Calculated properties

- Mn5Pt2Pd3 (space group P2/m): SevenNet-0 (machine-learned potential) Hill-averaged shear modulus G_H 36.12 GPa, isotropic Young's modulus in the Voigt–Reuss–Hill (VRH) scheme 100.6 GPa
- Cs6OI4 (space group R-3c): MACE-MPA-0 (machine-learned potential) Hill-averaged shear modulus G_H 5.09 GPa, isotropic Young's modulus in the Voigt–Reuss–Hill (VRH) scheme 12.94 GPa, C11 16.33 GPa, C12 5.89 GPa, C13 4.76 GPa, C33 21.88 GPa
- In2Ga3AlP6 (space group Cm): PET-OMat-S (machine-learned potential) Hill-averaged shear modulus G_H 40.57 GPa, isotropic Young's modulus in the Voigt–Reuss–Hill (VRH) scheme 102.0 GPa, Hill-averaged Poisson ratio 0.258, empirically estimated Vickers hardness 6.126 GPa, polycrystalline longitudinal sound velocity 5.581 km s⁻¹, polycrystalline transverse sound velocity 3.189 km s⁻¹
- La2CoSiO6 (space group P4/mmm): MACE-MPA-0 (machine-learned potential) Hill-averaged shear modulus G_H 69.26 GPa, isotropic Young's modulus in the Voigt–Reuss–Hill (VRH) scheme 181.9 GPa, C11 249.3 GPa, C12 113.8 GPa, C13 117.3 GPa, C33 268.1 GPa
- CdSe (space group Fm-3m): PET-OMat-S (machine-learned potential) Hill-averaged shear modulus G_H 30.07 GPa, isotropic Young's modulus in the Voigt–Reuss–Hill (VRH) scheme 77.63 GPa, C11 107.5 GPa, C12 38.97 GPa, C44 27.56 GPa, Hill-averaged Poisson ratio 0.291; vs experimental value: CdSe (P63mc): shear modulus 15.3 GPa, Young's modulus 42 GPa, Poisson's ratio 0.37
- HfPtSe4 (space group P2/m): PET-MAD-S 1.6+D3(BJ) (machine-learned potential) Hill-averaged shear modulus G_H 20.37 GPa, isotropic Young's modulus in the Voigt–Reuss–Hill (VRH) scheme 51.44 GPa
- ScInAl2N4 (space group P2/m): PET-OMat-S (machine-learned potential) Hill-averaged shear modulus G_H 131.6 GPa, isotropic Young's modulus in the Voigt–Reuss–Hill (VRH) scheme 323.2 GPa
- fluorite-type MgF2: RPBE Hill-averaged shear modulus G_H 26.63 GPa, isotropic Young's modulus in the Voigt–Reuss–Hill (VRH) scheme 73.09 GPa, C11 250.1 GPa, C12 18.09 GPa, C44 3.06 GPa; vs experimental value: MgF2 (P42/mnm): shear modulus 53.9 GPa, Young's modulus 114 GPa (polycrystal, hot-pressed)
- C (space group Fd-3m): rev-vdW-DF2 Hill-averaged shear modulus G_H 519.6 GPa, isotropic Young's modulus in the Voigt–Reuss–Hill (VRH) scheme 1111 GPa, C11 1048 GPa, C12 120.3 GPa, C44 560.6 GPa; vs experimental value: shear modulus 535 GPa (diamond, Voigt-Reuss-Hill average), Young's modulus 1000 GPa (diamond, type IIa), C11 1076 GPa (diamond, single crystal, 298 K, adiabatic), C12 125 GPa (cubic, single crystal), C44 577 GPa (cubic, single crystal)
- TiWAl2Co2 (space group Pm): PET-OMat-S (machine-learned potential) Hill-averaged shear modulus G_H 110.0 GPa, isotropic Young's modulus in the Voigt–Reuss–Hill (VRH) scheme 270.6 GPa, ω_max(Γ) of the simulation cell 568.6 1/cm, ΔE relative to the Imm2 configuration 27.22 meV per atom
- Ru2PtCoAl2 (space group P4mm): SevenNet-0 (machine-learned potential) Hill-averaged shear modulus G_H 43.07 GPa, isotropic Young's modulus in the Voigt–Reuss–Hill (VRH) scheme 120.5 GPa, C11 221.0 GPa, C12 179.3 GPa, C13 186.2 GPa, C33 238.4 GPa
- diamond cubic Si: MACE-MPA-0 (machine-learned potential) Hill-averaged shear modulus G_H 49.18 GPa, isotropic Young's modulus in the Voigt–Reuss–Hill (VRH) scheme 124.0 GPa, C11 127.3 GPa, C12 65.87 GPa, C44 67.41 GPa, Hill-averaged Poisson ratio 0.261; vs experimental value: shear modulus 64.1 GPa, Young's modulus 161 GPa (polycrystal, polysilicon), C11 165.7 GPa (diamond cubic, single crystal, 300 K, picosecond acoustics phonon imaging), C12 63.9 GPa (diamond, single crystal, pure), C44 79.59 GPa (diamond cubic, single crystal), Poisson's ratio 0.28 (diamond cubic, 300 K, (100) orientation)
- cubic PbTiO3, relaxed from Pm-3m: DFT (LDA) Hill-averaged shear modulus G_H 105.8 GPa, isotropic Young's modulus in the Voigt–Reuss–Hill (VRH) scheme 271.3 GPa, energy difference ΔE with respect to the P4mm phase 17.44 meV per atom, Hill-averaged Poisson ratio 0.282, polycrystalline longitudinal sound velocity 6.366 km s⁻¹; vs experimental value: PbTiO3 (P4mm): Young's modulus 81 GPa (298 K); PbTiO3 (tetragonal perovskite, P4mm): Poisson's ratio 0.2
- SnGe (space group F-43m): GFN1-xTB (tight binding) Hill-averaged shear modulus G_H 22.37 GPa, isotropic Young's modulus in the Voigt–Reuss–Hill (VRH) scheme 60.20 GPa, C11 86.12 GPa, C12 54.31 GPa, C44 28.12 GPa, Hill-averaged Poisson ratio 0.345
- wurtzite MgTe: DFT-PBEsol Hill-averaged shear modulus G_H 11.11 GPa, isotropic Young's modulus in the Voigt–Reuss–Hill (VRH) scheme 30.26 GPa, C11 52.52 GPa, C12 30.88 GPa, C13 26.46 GPa
- InAs (space group P63/mmc): PET-MAD-S 1.6 (machine-learned potential) Hill-averaged shear modulus G_H 14.10 GPa, isotropic Young's modulus in the Voigt–Reuss–Hill (VRH) scheme 39.52 GPa, relative energy vs. the sphalerite-type polymorph 295.6 meV per atom, Hill-averaged Poisson ratio 0.402, polycrystalline longitudinal sound velocity 3.560 km s⁻¹, polycrystalline transverse sound velocity 1.444 km s⁻¹; vs experimental value: InAs (F-43m): shear modulus 29.5 GPa (isotropic average of measured elastic constants), Young's modulus 74 GPa, Poisson's ratio 0.282 (isotropic average of measured elastic constants), longitudinal speed of sound 4.2 km/s, transverse speed of sound 2.35 km/s
- Ca2TiFeO6 (space group P4/mmm): PET-OMat-S (machine-learned potential) Hill-averaged shear modulus G_H 90.00 GPa, isotropic Young's modulus in the Voigt–Reuss–Hill (VRH) scheme 225.7 GPa, C11 292.0 GPa, C12 91.76 GPa, C13 87.07 GPa, C33 260.5 GPa
- SnSSe (space group P-3m1): PBE+D3(BJ) Hill-averaged shear modulus G_H 21.34 GPa, isotropic Young's modulus in the Voigt–Reuss–Hill (VRH) scheme 53.18 GPa, C11 113.7 GPa, C12 31.64 GPa, C13 15.54 GPa
- rutile SnO2 (space group P42/mnm): DFT-PBE Hill-averaged shear modulus G_H 84.00 GPa, isotropic Young's modulus in the Voigt–Reuss–Hill (VRH) scheme 216.6 GPa, C11 208.8 GPa, C12 139.8 GPa, C13 127.2 GPa; vs experimental value: shear modulus 101.7 GPa, Young's modulus 263 GPa (298 K), C11 261.7 GPa (cassiterite (rutile structure), 298 K), C12 177.2 GPa (cassiterite (rutile structure), 298 K), C13 156 GPa (single crystal, ultrasonic pulse superposition)
- CsKAgGaCl6 (space group P42/mmc): PET-OMat-S (machine-learned potential) Hill-averaged shear modulus G_H 9.23 GPa, isotropic Young's modulus in the Voigt–Reuss–Hill (VRH) scheme 24.29 GPa, C11 28.47 GPa, C12 14.43 GPa, C13 16.98 GPa, C33 52.94 GPa
- NaAs (space group P212121): BLYP Hill-averaged shear modulus G_H 8.96 GPa, isotropic Young's modulus in the Voigt–Reuss–Hill (VRH) scheme 23.44 GPa, Hill-averaged Poisson ratio 0.308, polycrystalline longitudinal sound velocity 3.233 km s⁻¹, polycrystalline transverse sound velocity 1.704 km s⁻¹
- LiRhAl2 (space group Fm-3m), in the LiRhGa2 lattice: PET-OMAD-S (machine-learned potential) Hill-averaged shear modulus G_H 55.18 GPa, isotropic Young's modulus in the Voigt–Reuss–Hill (VRH) scheme 142.6 GPa, C11 146.0 GPa, C12 98.78 GPa, C44 96.28 GPa, Hill-averaged Poisson ratio 0.292
- HfSnGe2O8 (space group Cm): MACE-MPA-0 (machine-learned potential) Hill-averaged shear modulus G_H 59.66 GPa, isotropic Young's modulus in the Voigt–Reuss–Hill (VRH) scheme 158.3 GPa, Hill-averaged Poisson ratio 0.327, polycrystalline longitudinal sound velocity 6.069 km s⁻¹, polycrystalline transverse sound velocity 3.076 km s⁻¹, Debye temperature from elastic wave velocities 442.1 K
- Ti2CuAl (space group P4/mmm): EAM (force field) Hill-averaged shear modulus G_H 26.45 GPa, isotropic Young's modulus in the Voigt–Reuss–Hill (VRH) scheme 71.81 GPa, C11 117.1 GPa, C12 55.15 GPa, C13 79.10 GPa, C33 95.34 GPa
- ScSn3Ge4 (space group Pm-3m): DFT (LDA) Hill-averaged shear modulus G_H 14.81 GPa, isotropic Young's modulus in the Voigt–Reuss–Hill (VRH) scheme 41.52 GPa, C11 133.9 GPa, C12 38.08 GPa, C44 4.84 GPa
- RuCo3 (space group C2/m): PET-OMat-S (machine-learned potential) Hill-averaged shear modulus G_H 99.25 GPa, isotropic Young's modulus in the Voigt–Reuss–Hill (VRH) scheme 242.0 GPa, Hill-averaged Poisson ratio 0.219, polycrystalline longitudinal sound velocity 5.274 km s⁻¹, polycrystalline transverse sound velocity 3.164 km s⁻¹, Debye temperature from elastic wave velocities 459.9 K
- ordered Ta0.4Nb0.6As (space group C2/m): MACE-MPA-0 (machine-learned potential) Hill-averaged shear modulus G_H 48.85 GPa, isotropic Young's modulus in the Voigt–Reuss–Hill (VRH) scheme 130.8 GPa, Hill-averaged Poisson ratio 0.339, polycrystalline longitudinal sound velocity 4.707 km s⁻¹, polycrystalline transverse sound velocity 2.321 km s⁻¹, Debye temperature from elastic wave velocities 292.9 K
- Cd2SnSe3 (space group P-3m1), in the Pb2SnSe3 lattice: DFT-PBE Hill-averaged shear modulus G_H 6.67 GPa, isotropic Young's modulus in the Voigt–Reuss–Hill (VRH) scheme 18.30 GPa, C11 44.97 GPa, C12 17.43 GPa, C13 9.74 GPa, C33 51.43 GPa
- CuAu-ordered Al0.5Ga0.5N (space group P-4m2): DFT (LDA) Hill-averaged shear modulus G_H 116.6 GPa, isotropic Young's modulus in the Voigt–Reuss–Hill (VRH) scheme 294.5 GPa, C11 403.2 GPa, C12 56.51 GPa, C13 162.8 GPa
- SrHgPI (space group Pmm2): r²SCAN+D3(BJ)-ATM Hill-averaged shear modulus G_H 15.77 GPa, isotropic Young's modulus in the Voigt–Reuss–Hill (VRH) scheme 39.35 GPa, Hill-averaged Poisson ratio 0.248, polycrystalline longitudinal sound velocity 2.932 km s⁻¹, polycrystalline transverse sound velocity 1.698 km s⁻¹
- K3Fe2Cl7 (space group I4/mmm): PET-OMat-S (machine-learned potential) Hill-averaged shear modulus G_H 10.42 GPa, isotropic Young's modulus in the Voigt–Reuss–Hill (VRH) scheme 26.98 GPa, C11 34.72 GPa, C12 12.17 GPa, C13 16.32 GPa, C33 38.41 GPa
- TaNbC (space group P3m1): PET-OMAD-S (machine-learned potential) Hill-averaged shear modulus G_H 89.58 GPa, isotropic Young's modulus in the Voigt–Reuss–Hill (VRH) scheme 235.2 GPa, C11 384.4 GPa, C12 109.7 GPa, C13 132.1 GPa, C33 371.0 GPa